- BiSnSbTe<sub>4</sub> (No. 160): rev-vdW-DF2 crystal density 6.806 g cm⁻³, mean NN distance 3.073 Å, a-axis lattice constant 4.402 Å, c 41.86 Å, mean first-shell distance at the Te site 3.121 Å
- ordered Sn<sub>0.25</sub>Si<sub>0.75</sub>O<sub>2</sub> (No. 5): rigid-ion Morse (force field) cell volume per atom 14.8 Å^3/atom
- InAlPAs (R3m), +2% biaxial strain in the (0001) plane: GFN1-xTB (tight binding) softest optical mode frequency at q = 0 (negative if unstable) 20.65 cm^-1
- PbSnSi (No. 6): LAK average DOS within approximately ±0.4 eV of the Fermi level 0.119 states/eV per atom
- wurtzite ZnO (P63mc): PBE+D3(BJ) cell volume per atom 12.2 Å^3/atom [expt.: volume = 11.90 Å³/atom (293 K, diffraction)]
- Nb<sub>2</sub>Zr<sub>2</sub>HfN<sub>5</sub> (No. 160), under uniaxial strain of +1% in the [0001] direction: r²SCAN+SOC average DOS within approximately ±0.2 eV of the Fermi level 0.337 states/eV per atom
- NbRu3O8 (Cmmm), -4.5% uniaxial strain along [100]: GFN1-xTB (tight binding) (remark: doubtful: it relaxed to a cell whose proportions differ from the given one's by over 8%) E(ε) − E(0) 17.83 meV/atom, uniaxial stress σ (positive in tension) -13.05 GPa
- fluorite-type CoSi2 (Fm-3m): LDA (remark: without LO-TO splitting) highest-frequency Γ mode without LO–TO splitting 349 cm^-1
- Ba2TiSnO6 (Fm-3m), +1.5% biaxial strain in the (110) plane: PBE total (electronic + ionic) dielectric constant 46.6
- NbHfSi<sub>2</sub>O<sub>8</sub> (No. 3), under uniaxial strain of -2.4% in the [100] direction: PBE longest center-to-vertex distance in the Hf coordination polyhedron 2.093 Å, average lateral strain 0.609 %
- Pd<sub>2</sub>Si (No. 194): vdW-DF-cx average DOS within approximately ±0.2 eV of the Fermi level 0.458 states/eV per atom
- ScLaBr<sub>4</sub>Cl<sub>2</sub> (No. 6), +1.5% strain along [001], no Poisson relaxation: HSEsol theoretical electronic band gap 3.58 eV
- VNb<sub>3</sub>O<sub>8</sub> (No. 65), under uniaxial strain of -3% in the [010] direction: SevenNet-0 (machine-learned potential) (remark: not the ground state) cell volume per atom 12.0 Å^3/atom
- beta-CdP<sub>2</sub>: PBE+D3(BJ) (remark: doubtful: it includes the strain energy of another functional's geometry) formation energy -0.09 eV per atom
- CaSi2 (P4132), on the lattice of SrSi2: PBEsol mean NN distance 2.661 Å, mean bond length between the Ca site and its 8 nearest neighbours 3.247 Å
- TiSTe, two-dimensional structure: rSCAN average DOS within approximately ±0.2 eV of the Fermi level 0.260 states/eV per atom
- ScLa<sub>5</sub>O<sub>9</sub> (No. 156): LDA theoretical minimum direct energy gap 3.207 eV
- PbTiSr<sub>2</sub>O<sub>6</sub> (No. 123), at 6 GPa: r²SCAN theoretical minimum direct energy gap 1.679 eV
- Al2SbP (P-6m2): LDA (remark: doubtful) average DOS within approximately ±0.2 eV of the Fermi level 0.387 states/eV per atom
- ordered GeS<sub>0.5</sub>Se<sub>1.5</sub> (No. 5), under uniaxial strain of +0.8% in the [001] direction: r²SCAN total (electronic + ionic) dielectric constant 8.9
- MgSn3O4 (Amm2): PBEsol (remark: doubtful: the cells may differ in a second way, such as a distortion that only some of them made, so their differences needn't come from the stated change) cell volume per atom 15.9 Å^3/atom
- ordered NaTa<sub>0.5</sub>Nb<sub>0.5</sub>O<sub>3</sub> (No. 146): PBE elastic constant C<sub>33</sub> 92.62 GPa, elastic constant C<sub>44</sub> 24.31 GPa, Hill-averaged Poisson ratio 0.289, longitudinal acoustic velocity (polycrystalline average) 4.994 km/s, polycrystalline transverse sound velocity 2.718 km/s, elastic-constant Debye temperature T<sub>D</sub> 380.9 K
- ordered SnSe<sub>1.5</sub>Te<sub>0.5</sub>, two-dimensional structure, lattice parameters set to Pt<sub>2</sub>Se<sub>3</sub>Te values: LDA (remark: doubtful) work function 5.32 eV
- Zr<sub>3</sub>GeO<sub>8</sub> (No. 47), under uniaxial strain of +2% in the [010] direction: PBE theoretical electronic band gap 1.20 eV